Task: estimate the HSE06 result for CoPd5GeSi2 in Amm2.
Answer: E_f -0.62 eV per atom

Task: estimate the vdW-DF2 result for YCu4Ga in Cmmm (remark: doubtful: it includes the strain energy of another functional's geometry).
Answer: E_f -0.19 eV per atom

Q: What does HSE06 give for Zr3Pt2NiGa3 in P-62m (remark: doubtful: it includes the strain energy of another functional's geometry)?
A: The E_f is -1.01 eV per atom.

Task: estimate the MACE-MPA-0 (machine-learned potential) result for YTiAl in P4/nmm.
Answer: E_f -0.24 eV per atom

Task: estimate the PBEsol result for LaYV2O8 in I-4m2.
Answer: E_f -3.11 eV per atom

Task: estimate the LDA result for Ga4NP2Bi in R3m (remark: doubtful: it includes the strain energy of another functional's geometry).
Answer: E_f -0.08 eV per atom

Task: estimate the HSE06 result for SrTiP2O8 in C2/m.
Answer: E_f -2.85 eV per atom

Q: What does PBEsol give for Sn4Te3Se in C2?
A: The E_f is -0.17 eV per atom.

Task: estimate the r2SCAN+rVV10 result for Rh2CuTi3 in Cmmm.
Answer: E_f -0.57 eV per atom

Task: estimate the LDA result for discandium carbide (Sc2C) in P-3m1.
Answer: E_f -0.46 eV per atom

Q: What does PBEsol give for ScZnAlO4 in R3m?
A: The E_f is -2.81 eV per atom.

Q: What does PBEsol give for WRu2Pd in P4/mmm?
A: The E_f is -0.01 eV per atom.

Q: What does LDA give for VPt2Al in Fm-3m (remark: doubtful: it includes the strain energy of another functional's geometry)?
A: The E_f is -0.56 eV per atom.

Q: What does OFR2 give for RbPtF6 in R-3m (remark: doubtful: it includes the strain energy of another functional's geometry)?
A: The E_f is -1.73 eV per atom.

Task: estimate the LDA result for Sr2IrBiO6 in P-1 (remark: not the ground state; doubtful: it includes the strain energy of another functional's geometry).
Answer: E_f -2.22 eV per atom

Task: estimate the PBEsol result for SnPtSe4 in P2/m.
Answer: E_f -0.20 eV per atom

Q: What does r2SCAN give for Ag2InScSe3S in P1?
A: The E_f is -0.86 eV per atom.

Task: estimate the vdW-DF-C09 result for tricalcium divanadate (Ca3V2O8) in C2/m.
Answer: E_f -3.14 eV per atom
When Ca3V2O8 (R3c) is measured, the formation enthalpy is -3780 kJ/mol (298 K, thermochemical tables).

Task: estimate the r2SCAN result for PbSnS2 in R-3m.
Answer: E_f -0.55 eV per atom

Q: What does LDA give for Tl2PtIBr5 in I4mm?
A: The E_f is -0.80 eV per atom.

Task: estimate the r2SCAN result for Hf6NiGa2 in P-62m.
Answer: E_f -0.42 eV per atom

Q: What does PET-MAD-S 1.6 (machine-learned potential) give for Ru4PdSi5 in P4/mmm?
A: The E_f is -0.55 eV per atom.

Q: What does r2SCAN give for Rb2NaLiS2 in P-4m2?
A: The E_f is -1.32 eV per atom.

Task: estimate the PBEsol result for NbV2C2 in R-3m.
Answer: E_f -0.56 eV per atom